Computed values

| formula | space group | case | theory | remark | result | measured |
|---|---|---|---|---|---|---|
| Sn4AuK3 | Pmmn, orthorhombic | at 3 GPa | PBEsol | doubtful: the gap is so narrow that the bands may be crossed or inverted | theoretical E_g 0.10 eV | - |
| Ga2Mg3O6 | R3m, rhombohedral | - | evGW@r²SCAN | - | theoretical E_g 5.26 eV | - |
| In3P2Sb | I4/mmm, tetragonal | - | MACE-MPA-0 (machine-learned potential) | - | C44 16.00 GPa; Poisson's ratio (Voigt–Reuss–Hill average) 0.308; polycrystalline longitudinal sound velocity 3.983 km s⁻¹; v_t (polycrystal) 2.099 km s⁻¹; elastic Debye temperature θ_D 243.1 K | - |
| C6H12N2PdS4 | P-1, triclinic | at 3 GPa | rVV10 | doubtful | average electron effective mass 4.77 m_0 | - |
| SnZnBr6 | R-3, rhombohedral | - | BLYP | - | reciprocal of the direction-averaged inverse hole effective mass 0.484 m_0; Voigt–Reuss–Hill shear modulus 9.38 GPa; E_Hill 23.83 GPa; C11 24.77 GPa; C12 7.74 GPa | - |
| Pt3Zr | I4/mmm, tetragonal | - | SevenNet-0 (machine-learned potential) | - | average volume per atom 16.8 A^3/atom | Pt3Zr (Pm-3m): volume = 15.88 Å³/atom (diffraction) |
| C10H12N2 | P-1 | - | PET-OMat-S+D3(BJ) (machine-learned potential) | doubtful: it relaxed to a cell whose proportions differ from the given one's by over 8% | min. optical phonon freq. at Γ (imag. as negative) 11.19 cm⁻¹ | - |
| InZnI3 | C2/m | - | LDA | - | theoretical lowest direct bandgap 2.199 eV | - |
| SnNaPO5 | C2/c, monoclinic | - | SevenNet-0+D3(BJ) (machine-learned potential) | - | incompressibility 86 GPa | - |
| CrAg2Se2F | Pmmn, orthorhombic | spins alternating (010) planes | mBEEF | - | theoretical lowest direct bandgap 0.146 eV | - |
| Cu2PtY3Mg3 | P-62m, hexagonal | at 2 GPa | HSE06 | - | theoretical E_g 0.00 eV | - |
| Ir3UB2 | P6/mmm, hexagonal | +0.5% uniaxial strain along [0001] | PBEsol | - | density of states within about 0.2 eV of the Fermi energy 1.155 states/eV per atom; spin polarisation near the Fermi level 75.08 %; largest on-site spin moment 1.800 μ_B; strain energy per atom 0.180 meV/atom; uniaxial stress (tension positive) 1.061 GPa | - |
| LiSb3O4F2 | Amm2, orthorhombic | - | PBEsol | doubtful: two programs disagree under PBEsol | average electron effective mass 0.50 m_0 | - |
| Al2In3P5 | R3m, rhombohedral | -2% biaxial strain in the (11-20) plane | r²SCAN | - | average volume per atom 22.9 A^3/atom | - |
| MoNbTe4 | P-3m1, trigonal | +2% biaxial strain in the (0001) plane, other dimensions held | rev-vdW-DF2 | doubtful: two programs disagree under rev-vdW-DF2 | strain energy per atom 8.425 meV/atom | - |
| C20H28F2O4 | P21/c, monoclinic | - | r²SCAN+D3(BJ) | - | heat of formation -0.34 eV per atom | - |
| GaLuB2O6 | R-3, rhombohedral | +3% biaxial strain in the (0001) plane | rSCAN | - | reciprocal of the direction-averaged inverse hole effective mass 2.162 m_0 | - |
| ZnPtCoO4 | Imma, orthorhombic | - | BEEF-vdW | doubtful: it includes the strain energy of another functional's geometry | heat of formation -0.84 eV per atom | - |
| PbAg8 | I4/mmm, tetragonal | - | AM05 | doubtful: it includes the strain energy of another functional's geometry | heat of formation 0.04 eV per atom | - |
| HgPbSe2 | I-42d, tetragonal | - | LDA | - | min. optical phonon freq. at Γ (imag. as negative) 19.05 cm⁻¹ | - |
| Sr2LiO2I | R-3m | - | PBEsol | - | elastic Debye temperature θ_D 251.5 K | - |
| Y3Ru2In | P4/mmm | +2% uniaxial strain along [100], other dimensions held | r²SCAN | - | density of states within about 0.2 eV of the Fermi energy 0.511 states/eV per atom; strain energy per atom 4.238 meV/atom; uniaxial stress (tension positive) 3.067 GPa | - |
| Cu2SiS3 | Cm | - | PBEsol | - | heat of formation -0.38 eV per atom | - |
| PdTbC2 | Amm2, orthorhombic | on the lattice of TbNiC2 | PBEsol | - | average nearest-neighbor distance 1.793 Å; mean distance between the palladium site and the 4 closest atoms 1.948 Å | - |
| Sn5CdO6 | - | nanosheet | r²SCAN+rVV10 | doubtful | E_vac − E_VBM 5.04 eV | - |
| Cr2VTiN4 | Pmmm, orthorhombic | - | HSE06 | doubtful | magnetization M 0.47 μ_B/atom | - |
| TiPbO3 | P21/m, monoclinic | - | PET-MAD-S 1.6+D3(BJ) (machine-learned potential) | - | Voigt–Reuss–Hill shear modulus 34.91 GPa; E_Hill 84.74 GPa; Poisson's ratio (Voigt–Reuss–Hill average) 0.213; polycrystalline longitudinal sound velocity 3.767 km s⁻¹; v_t (polycrystal) 2.273 km s⁻¹; elastic Debye temperature θ_D 304.1 K | TiPbO3 (P4mm): Young's modulus = 81 GPa (298 K); TiPbO3 (phase not stated): Poisson's ratio = 0.2 (approximate, ceramic with TiPbO3 main phase); TiPbO3 (P4mm): Debye temperature = 337 K (polycrystal, calorimetric, specific heat) |
| ZnHg2SSe2 | Cmc21, orthorhombic | - | r²SCAN | - | heat of formation -0.44 eV per atom | - |
| Pd4Ni3La2 | Fmmm, orthorhombic | on the lattice of La2Pt3Pd4 | PBEsol | - | density of states within about 0.2 eV of the Fermi energy 0.951 states/eV per atom | - |
| L10 FePt | - | - | PET-OMat-S (machine-learned potential) | not the ground state | average volume per atom 13.0 A^3/atom | volume = 13.80 Å³/atom (diffraction) |
| VMgO3 | Cmcm, orthorhombic | - | OFR2 | - | magnetization M 0.20 μ_B/atom | - |
| NbRu5PtAl5 | I-4m2 | - | r²SCAN+rVV10 | - | average volume per atom 13.7 A^3/atom | - |